Compound  Space group  Case  Method  Remark  Result  measured
rhombohedral Tm₂Co₁₅Al₂  R3̄m  -  DFT (PBE)  -  cell volume per atom 12.7 Å³ per atom  -
hexagonal HfWN₂  P6̄  -  SevenNet-l3i5 (machine-learned potential)  -  elastic modulus C44 85.02 GPa; Poisson's ratio (Voigt–Reuss–Hill average) 0.387; aggregate compressional wave velocity VP 5.083 km/s; polycrystalline shear wave velocity 2.184 km/s; Debye temperature from elastic wave velocities 322.5 K  -
Al2PAs  R3m  -  DFT (r2SCAN)  -  cell volume per atom 21.6 Å³ per atom  -
CdAlGaS4  I-4  -  DFT (PBE)  -  electron effective mass 0.24 mₑ  -
orthorhombic Al₃PAs₂  Imm2  under uniaxial strain of -1.5% in the [010] direction  DFT (PBEsol)  -  d_max from P to its first coordination shell 2.389 angstrom; avg. transverse strain εT 0.387 %  -
hexagonal In₃Sr  P6₃/mmc  -  DFT (PBEsol)  -  density 6.535 g/cm^3; nearest-neighbor distance averaged over all atoms 3.192 angstrom; a-axis lattice constant 7.109 angstrom; c 5.017 angstrom; mean distance between the indium site and the 12 closest atoms 3.382 angstrom  -
B2 AlRh  Pm3̄m  -  DFT (PBE)  -  Poisson's ratio (Voigt–Reuss–Hill average) 0.299; aggregate compressional wave velocity VP 6.310 km/s; polycrystalline shear wave velocity 3.382 km/s; Debye temperature from elastic wave velocities 472.0 K  -
hexagonal SiO₂  P6₂22  under biaxial strain of +2% in the (101̄0) plane, other dimensions fixed  DFT-LDA  -  calculated lowest direct band-gap energy E_dir 5.600 eV  unstrained SiO2 (P42/mnm): optical gap = 8.75 eV (single crystal, 290 K, optical absorption threshold)
orthorhombic Au₂CuSn₃  Cmc2₁  (001) plane strained biaxially by +1%  DFT (PBE)  -  DOS within ~0.4 eV of EF 0.377 states/eV per atom; mean in-plane stress σ∥ (positive = tensile) 1.324 GPa  -
trigonal RbAgCl₂  P3̄m1  -  DFT (PBE)  -  electron effective mass 0.37 mₑ  -
Ge3N4  P31c  +1% uniaxial strain along [0001]  HSE06@PBE  -  calculated lowest direct band-gap energy E_dir 3.433 eV  -
SnSi4C5  I-4m2  -0.75% biaxial strain in the (001) plane  DFT (r2SCAN)  -  calculated bandgap 1.38 eV  -
rock-salt RbBr  -  -  DFT (r2SCAN)  -  calculated lowest direct band-gap energy E_dir 4.887 eV  band gap = 7.4 eV (rocksalt)
monoclinic Hf₃Co₄Ni₂Si₆  C2/m  -  PET-OMat-S (machine-learned potential)  without LO-TO splitting  highest optical phonon frequency at Γ 506 1/cm  -
NbPCl  P3m1  -  PBE+D3(BJ)  -  calculated bandgap 0.00 eV  -
Bi₂Te₂S  -  2D slab, +2.4% uniaxial strain along the shortest lattice vector  hybrid DFT (HSE06)  -  calculated lowest direct band-gap energy E_dir 1.599 eV  -
trigonal Ga₄PAs₂Sb  P3m1  -  optB88-vdW  -  ΔEf -0.27 eV per atom  -
monoclinic Sc₂GeHfO₇  Cm  (001) plane strained biaxially by +1%  revTPSS  -  energy relative to the unstrained structure 1.396 meV atom⁻¹; mean in-plane stress σ∥ (positive = tensile) 1.960 GPa  -
Hf3SnO8  Immm  on the lattice of Ti3SnO8  DFT (r2SCAN)  -  nearest-neighbor distance averaged over all atoms 1.974 angstrom; mean distance between the hafnium site and the 6 closest atoms 1.995 angstrom  -
HfMoS4  Pm  -2% biaxial strain in the (001) plane  PBE+D3(BJ)  -  cell volume per atom 18.2 Å³ per atom  -
rhombohedral AuAg₂PdIn  R3m  (0001) plane strained biaxially by -3.6%  DFT-LDA  -  DOS within ~0.2 eV of EF 0.323 states/eV per atom  -
A-site-ordered perovskite BaLaCo2O6  P4/mmm  +3% shear strain between [001] and [110]  DFT (PBE)  -  nearest-neighbor distance averaged over all atoms 2.085 angstrom; shortest Ba–X distance (X in the first shell) 2.770 angstrom; d_max from Ba to its first coordination shell 2.877 angstrom  -
YSc4AlN6  Cm  -  SevenNet-0+D3(BJ) (machine-learned potential)  -  ΔEf -1.88 eV per atom  -
SnGe2Si2  Cm  -1% biaxial strain in the (100) plane  DFT (PBEsol)  -  cell volume per atom 23.4 Å³ per atom  -
cubic MgIr₂O₄  Fd3̄m  (001) plane strained biaxially by +1%  DFT (PBEsol)  -  cell volume per atom 11.7 Å³ per atom  -
rhombohedral TiMoCo₄  R3̄m  -  MACE-MPA-0 (machine-learned potential)  without LO-TO splitting  highest optical phonon frequency at Γ 350 1/cm  -
monoclinic Ru₃IrO₈  P2/m  -  MACE-MPA-0 (machine-learned potential)  -  Voigt–Reuss–Hill shear modulus 77.42 GPa; Hill-averaged Young's modulus 209.5 GPa  -
Ta2O5  Cm  -  DFT (PBE)  -  ΔEf -2.80 eV per atom  Ta2O5 (phase not stated): formation enthalpy = -2020 kJ/mol
orthorhombic Al₃GaP₂As₂  Fmm2  -  DFT (PBE)  -  ΔEf -0.51 eV per atom  -
tetragonal Cd₂SSe  P4̄m2  -  r²SCAN+D3(BJ)  -  cell volume per atom 26.7 Å³ per atom  -
tetragonal Y₂CoSn₈  P4/mmm  -  r²SCAN+rVV10  without LO-TO splitting  highest optical phonon frequency at Γ 169 1/cm  -
GeSi4C4Sn  P3m1  -2% biaxial strain in the (10-10) plane  DFT (r2SCAN)  -  cell volume per atom 12.8 Å³ per atom  -